First-principles data

Q: What does DFT-LDA give for TaSn₃Se₈ in P2/m?
A: The calculated band gap is 0.00 eV.

Task: estimate the TM result for Y₂Co₃RhB₄C₂ in C222.
Answer: calculated band gap 0.00 eV

Task: estimate the HSE06 hybrid DFT result for BaTiSe₃ in P4mm.
Answer: calculated band gap 0.00 eV
Experiment gives BaTiSe3 (P31c) a band gap of 0.2 eV (lowest absorption edge in polarised infrared transmission).

Q: What does HSE06 hybrid DFT give for ordered CdSe₀.₄Te₀.₆ in Immm?
A: The calculated band gap is 0.00 eV.
Experiment gives CdSe0.4Te0.6 (alloy) a band gap of 1.32 eV (minimum of gap versus composition).